HSE06 run on KLiCd₃O₄ (Cm) finished: calculated width of the largest electronic gap close to EF = 2.050 eV, calculated highest occupied to lowest unoccupied eigenvalue gap = 2.050 eV
PBEsol run on Mg2Cd2ZnS5 (Imm2), Te substituting for S (site 5 of 5), 1 in 15 finished: calculated width of the largest electronic gap close to EF = 1.743 eV, calculated highest occupied to lowest unoccupied eigenvalue gap = 1.743 eV
DD-r²SCANH run on ThTa₂O₇ (P1̄), neutral O vacancy (site 7 of 7), 40-atom simulation cell (remark: doubtful) finished: calculated width of the largest electronic gap close to EF = 2.654 eV
r2SCAN run on Ba2LaNbO6 (C2/m), Sr substituting for Ba, 1 in 6 finished: calculated width of the largest electronic gap close to EF = 3.634 eV, calculated highest occupied to lowest unoccupied eigenvalue gap = 3.634 eV
DSH run on Sc₆MoO₁₂ (R3̄), Mn substitutional on Sc, 1 out of 18 finished: calculated width of the largest electronic gap close to EF = 4.518 eV, calculated highest occupied to lowest unoccupied eigenvalue gap = 4.518 eV, cell spin magnetic moment = 4 Bohr magnetons, largest local spin magnetic moment μ_spin = 3.587 Bohr magnetons
DD-RSH-CAM run on Na₂PbMnCl₆ (R3), neutral Cl interstitial, 30-atom simulation cell finished: calculated width of the largest electronic gap close to EF = 3.034 eV, calculated highest occupied to lowest unoccupied eigenvalue gap = 2.494 eV, cell spin magnetic moment = 14 Bohr magnetons, largest local spin magnetic moment μ_spin = 4.684 Bohr magnetons
r²SCAN+D3(BJ) run on weberite-type MgAg₂InF₇, Tl substitutional on In, 1 out of 4 finished: calculated width of the largest electronic gap close to EF = 1.435 eV, calculated highest occupied to lowest unoccupied eigenvalue gap = 1.435 eV
LDA run on Cu2GaAlO4 (P-3m1), Sn substituting for Ga, 1 in 4 finished: calculated width of the largest electronic gap close to EF = 0.713 eV, calculated highest occupied to lowest unoccupied eigenvalue gap = 0.000 eV; vs experimental value: undoped CuAl0.5Ga0.5O2 (alloy, R-3m): band gap 2.84 eV (optical absorption)
HSE06 run on La₃InO₆ (Cmc2₁), Cd substitutional on In, 1 out of 4 finished: calculated width of the largest electronic gap close to EF = 2.230 eV, calculated highest occupied to lowest unoccupied eigenvalue gap = 2.007 eV, cell spin magnetic moment = 1 Bohr magnetons, largest local spin magnetic moment μ_spin = 0.628 Bohr magnetons
RS-DDH run on ceria (CeO2) (Fm-3m) finished: calculated width of the largest electronic gap close to EF = 3.504 eV, calculated highest occupied to lowest unoccupied eigenvalue gap = 3.504 eV; vs experimental value: band gap 3.2 eV (cubic)
HSE06 run on Zn₇S₄Te₃ (R3m) finished: calculated width of the largest electronic gap close to EF = 1.147 eV, calculated highest occupied to lowest unoccupied eigenvalue gap = 1.147 eV
HSE06 run on ZnS (P3m1), Zr substituting for Zn (site 1 of 8), 1 in 24 finished: calculated width of the largest electronic gap close to EF = 2.466 eV, calculated highest occupied to lowest unoccupied eigenvalue gap = 0.436 eV, cell spin magnetic moment = 2 Bohr magnetons, largest local spin magnetic moment μ_spin = 1.066 Bohr magnetons; vs experimental value: undoped ZnS (sphalerite, F-43m): band gap 3.54 eV (298 K)